Computed values

CoCl2, nanosheet, both in-plane lattice constants changed by +2.4% by PBE -> mean distance to the nearest neighbour 2.462 Å, height between the outermost atoms 2.575 Å, shortest distance from Co to its first shell of neighbours 2.462 Å, longest distance from Co to its first shell of neighbours 2.462 Å
Co2PdNi (P2_1/m) by r²SCAN -> density of states within about 0.2 eV of the Fermi level 0.949 states/eV per atom, spin polarisation near the Fermi level -72.26 %, largest spin moment on one atom 2.032 μB
Ruddlesden-Popper Sr2HfO4 (I4/mmm), -2% uniaxial strain parallel to [100] by PBE -> lattice constant c 12.90 Å, density 6.468 g/cm³, mean distance to the nearest neighbour 2.167 Å, shortest distance from O to its first shell of neighbours 2.016 Å, longest distance from O to its first shell of neighbours 2.112 Å, mean transverse strain 0.385 %
Sr2PbHf3O9 (P4/mmm), +1.2% shear strain between [100] and [001] by PBE (remark: doubtful) -> electron effective mass 0.83 electron masses
HgPtF6 (R-3m) by PBEsol (remark: doubtful) -> density 6.933 g/cm³, lattice constant a 8.122 Å, mean distance from the Hg site to its 12 nearest neighbours 2.819 Å; vs lab value: HgPtF6 (LiSbF6 type, R-3): density = 7.55 g/cm³ (powder)
EuNaInHg (P4/nmm) by PET-OMat-S (machine-learned potential) -> formation energy -0.3 eV per atom
GeSb2Te4 (I-4m2) by PET-MAD-S 1.6 (machine-learned potential) -> lowest optical phonon at the zone centre (negative if imaginary) -117.7 cm⁻¹
LiAgS (P4/nmm) by LDA+SOC -> theoretical band gap 0.8 eV
WTeMo2O12 (P4) by r²SCAN (remark: doubtful) -> hole mass (harmonic mean over directions) 1.841 m_e
chalcopyrite ZnSiAs2 (I-42d), on the lattice of ZnGeAs2 by PBEsol -> hole mass (harmonic mean over directions) 0.119 m_e, shear modulus (Hill average) 42.33 GPa, Young's modulus (Hill average) 102.8 GPa, elastic constant C11 99.68 GPa, elastic constant C12 40.03 GPa
AuCuSn2 (P3m1), -1% uniaxial strain parallel to [0001] by r²SCAN -> mean transverse strain 0.279 %
SnPbSeTe (P4/mmm), +1.5% uniaxial strain parallel to [001] by PBEsol -> mean transverse strain -0.075 %
willemite-II Si3N4 (I-43d) by PBE+D3(BJ) -> theoretical smallest direct gap 4.275 eV; vs lab value: Si3N4 (cubic spinel, Fd-3m): band gap = 4.8 eV (powder, soft X-ray absorption and emission spectroscopy)
Sc2InN3 (P-3m1), at 4.5 GPa by PBEsol -> electron effective mass 0.51 electron masses
CsAlMo2O8 (P-3m1) by PBE (remark: doubtful: it includes the strain energy of another functional's geometry) -> formation energy -2.3 eV per atom
cubic Laves phase ErAl2 by MACE-MPA-0 (machine-learned potential) -> volume 20 Å³ per atom
ZnSnO2 (P4/nmm) by rVV10 -> volume 16 Å³ per atom
ordered PbTe0.5Se0.25S0.25 (Cm) by PET-OMAD-S (machine-learned potential) -> formation energy -0.3 eV per atom
face-centered cubic Ag by LDA -> volume 16 Å³ per atom; vs lab value: volume = 17.06 Å³/atom (diffraction)
ordered PbSe0.875Te0.125 (C2/m) by r²SCAN -> volume 30 Å³ per atom
Ti4AgCu3 (Amm2), +2% biaxial strain parallel to (001) by EAM (force field) -> energy relative to the unstrained cell 1.219 meV/atom, mean in-plane stress, positive in tension 0.673 GPa
rock-salt TiN (Fm-3m) by PET-OMAD-S (machine-learned potential) -> shear modulus (Hill average) 166.3 GPa, Young's modulus (Hill average) 417.1 GPa, elastic constant C11 594.8 GPa, elastic constant C12 126.8 GPa, elastic constant C44 131.9 GPa, Poisson's ratio (Hill average) 0.254; vs lab value: shear modulus = 192 GPa (cubic), Young's modulus = 350 GPa, C11 = 625 GPa (cubic), C12 = 165 GPa (cubic), C44 = 163 GPa (cubic), Poisson's ratio = 0.25
BiNbO4 (Cmmm) by r²SCAN -> volume 14 Å³ per atom; vs lab value: BiNbO4 (P-1): volume = 13.55 Å³/atom (diffraction)
Ag7MnAs4 (P-42m), at 1 GPa by PBEsol -> magnetic moment 0.2 μB per atom
In2Mn2N3Cl3 (P-6m2) by PBE+U -> magnetic moment 0.7 μB per atom
PbSi3C4 (P3m1) by AM05 -> theoretical smallest direct gap 1.382 eV
Li2Cd2NP (R3m) by PBEsol -> volume 15 Å³ per atom
delafossite AgAlO2 (R-3m) by PBE (remark: doubtful) -> hole mass (harmonic mean over directions) 1.070 m_e
Na2GeO3 (Cmc2_1), +0.75% biaxial strain parallel to (001) by PBEsol -> longest distance from O to its first shell of neighbours 1.836 Å, strain normal to the (001) plane -0.630 %
L10 PtZn (P4/mmm), +1% biaxial strain in the (001) plane, other dimensions held by SevenNet-l3i5 (machine-learned potential) (remark: without LO-TO splitting) -> highest zone-center phonon 173 cm⁻¹
Ga4Te3S (P3m1) by PBE+D3(BJ) -> elastic constant C13 11.67 GPa, elastic constant C33 39.30 GPa, elastic constant C44 10.16 GPa, Poisson's ratio (Hill average) 0.250
NbSi3C4 (P3m1) by optB88-vdW -> volume 11 Å³ per atom